LiSnBr₃ (010) in P2₁/m, 4.3 Å thick; r2SCAN; calculated smallest direct gap: 3.836 eV
Cu2ZrS3 in P21/m, sheet, 1 layer; HISS; calculated smallest direct gap: 1.958 eV
Cd4HgSe5 in I-4m2; HSEsol; calculated smallest direct gap: 0.953 eV
yttrium orthoaluminate (110) in Pmc2₁, 11.8 Å thick; r2SCAN+D3(BJ)-ATM; calculated smallest direct gap: 4.501 eV
cesium auride oxide (101̄0) in P6₃/mmc, 20.1 Å thick; HSE06; calculated smallest direct gap: 2.394 eV
InAl4As3Sb2 in Imm2, (010) surface, 4.2 Å film; HSE06; calculated smallest direct gap: 2.069 eV
Ag₂GeS₃ (100) in Imm2, 3.8 Å thick; HSE06; calculated smallest direct gap: 2.919 eV [expt.: bulk Ag2GeS3 (Cmc21): smallest direct gap 2.13 eV (powder, UV-vis diffuse reflectance)]
In3Al2As3Sb2 in Imm2; HISS; calculated smallest direct gap: 1.159 eV; hole mass (harmonic mean over directions): 0.175 m_e
disodium cyanamide (010) in C2/m, 14.8 Å thick; HSE06; calculated smallest direct gap: 3.952 eV
HgZn₂S₂Se (112̄0) in P3m1, 6.0 Å thick; HISS+SOC; calculated smallest direct gap: 2.949 eV
K5AuCl4 in C2/m; LDA; calculated smallest direct gap: 3.339 eV
ZrSn₄S₁₀ in C2/m; rVV10; calculated smallest direct gap: 0.634 eV
ordered In₀.₂Al₀.₈Sb (100) in I4̄, 19.7 Å thick; HISS+SOC; calculated smallest direct gap: 0.986 eV
HfPt2S3Se3 in Cm, sheet, 1 layer; HSE06+D3; calculated smallest direct gap: 1.817 eV
ScHfTaO6 in P42nm, (100) surface, 4.8 Å film; LDA; calculated smallest direct gap: 3.908 eV
lithium oxide (001) in P4₂/mnm, 13.8 Å thick; GW (G0W0@r2SCAN) (remark: doubtful); calculated smallest direct gap: 5.603 eV
RbScTe₂ (112̄0) in R3̄m, 10.6 Å thick; PBEsol; calculated smallest direct gap: 0.890 eV
CaMg₂P₂O₈ (101̄1) in P3̄, 3.8 Å thick; HISS; calculated smallest direct gap: 7.136 eV
La3ScO6 in Amm2, (010) surface, 18.7 Å film; r2SCAN+D3(BJ); calculated smallest direct gap: 3.469 eV
barium thioaluminate, slab model of the (100) surface, about 8 Å thick, orientation given in the ordered crystal's axes, with tellurium in place of the outermost sulfur; HSE06; calculated smallest direct gap: 3.436 eV
AcHO₂ (100) in P2₁, 4.2 Å thick; HISS; calculated smallest direct gap: 4.957 eV
SrGeN₂ (110) in I4̄2d, 8.0 Å thick; HSE06; calculated smallest direct gap: 2.979 eV
YTaN2O in Pnma, (100) surface, 11.4 Å film; HISS+SOC; calculated smallest direct gap: 3.616 eV [expt.: bulk YTaN2O (alloy, Pnma): band gap 2.1 eV (diffuse reflectance)]
Hf₃S₂Se₂Te₂ in C2, freestanding sheet, 2 layers thick; HSE06+D3; calculated smallest direct gap: 1.636 eV
ordered Ga₀.₈Al₀.₂P (112̄0) in R3m, 3.8 Å thick; HSEsol; calculated smallest direct gap: 2.877 eV
lanthanum lutetium oxide (101̄1) in R3̄, 9.6 Å thick; HSE06; calculated smallest direct gap: 3.976 eV [expt.: bulk LaLuO3 (perovskite, Pnma): optical gap 5.6 eV]
LiSb3O4Cl2 in Amm2, (110) surface, 3.7 Å film; PBEsol+D3; calculated smallest direct gap: 2.894 eV
Ag₂GeTe₃ in Cmc2₁; r2SCAN+D3(BJ)-ATM; calculated smallest direct gap: 0.349 eV
MgCuInTe3 in Cm, (010) surface, 8.9 Å film; HSE03; calculated smallest direct gap: 1.889 eV
KIBr2 in R-3m, (10-10) surface, 9.1 Å film; N12; calculated smallest direct gap: 1.686 eV
Cd₄HgS₃Se₂ (100) in Imm2, 8.4 Å thick; TM; calculated smallest direct gap: 1.462 eV
delafossite ScAgO₂ (112̄0), 9.6 Å thick; LDA; calculated smallest direct gap: 2.342 eV